Calculated properties

MgZn<sub>5</sub>O<sub>6</sub> (P-4m2) was studied in DFT (PBE), where its cell parameter a equals 3.273 angstrom, its c-axis lattice parameter equals 13.81 angstrom, its volumetric mass density equals 5.021 g/cc, its average nearest-neighbor distance ⟨d<sub>NN</sub>⟩ equals 1.998 angstrom, its min. Zn–1NN distance equals 2.002 angstrom and its longest Zn–neighbour distance in the first coordination sphere equals 2.006 angstrom.

Within optB86b-vdW, Mn<sub>3</sub>Co<sub>3</sub>GaSi (P4mm) is found to have a magnetic moment of 1.09 μB per atom.

CoPtPd2Si4 (Pm) (+2% uniaxial strain along [010]) was studied in DFT (PBEsol), where its volume equals 13.9 Å³/atom.

Experiment gives Fe (Fm-3m) a volume of 11.58 Å³/atom (diffraction). fcc Fe (Fm-3m) was studied in DFT (PBE) (remark: not the ground state; doubtful), where its volume equals 10.5 Å³/atom.

ZnCu<sub>2</sub>SnO<sub>4</sub> (P4mm) was studied in rev-vdW-DF2, where its cell parameter a equals 3.856 angstrom, its c-axis lattice parameter equals 7.492 angstrom, its volumetric mass density equals 5.591 g/cc, its average nearest-neighbor distance ⟨d<sub>NN</sub>⟩ equals 2.000 angstrom, its min. Cu–1NN distance equals 1.949 angstrom and its longest Cu–neighbour distance in the first coordination sphere equals 1.959 angstrom.

In the lab, CuGaSe2 (I-42d) shows a bulk modulus of 71 GPa (chalcopyrite). Within PET-MAD-S 1.6 (machine-learned potential), chalcopyrite CuGaSe<sub>2</sub> is found to have a compression modulus of 64 GPa.

gamma-MoC (P-6m2) was studied in LAK, where its ρ<sub>0λ</sub> within the basal plane equals 17.27 10⁻¹⁶ Ω m² and its product of resistivity and electron mean free path along the c direction equals 22.46 10⁻¹⁶ Ω m².

Co<sub>2</sub>FeAl (Cmmm) (Cmmm site ordering, fraction of unlike pairs = 67%) was studied in EAM (force field), where its G<sub>VRH</sub> equals 61.80 GPa, its Hill Young's modulus E<sub>H</sub> equals 162.7 GPa, its highest Gamma-point phonon wavenumber of the calculated cell equals 377.2 cm^-1 and its energy relative to the Cmmm ordering with 50% unlike pairs equals 6.519 meV atom⁻¹.